First-principles data

compound  space group  functional  largest single-site spin moment (m_max) [Bohr magnetons]  measured
BaMnSb2  I4/mmm  DFT-LDA  3.815  ordered moment 3.95 μB (for Mn, at 4 K, by neutron diffraction, on a single crystal)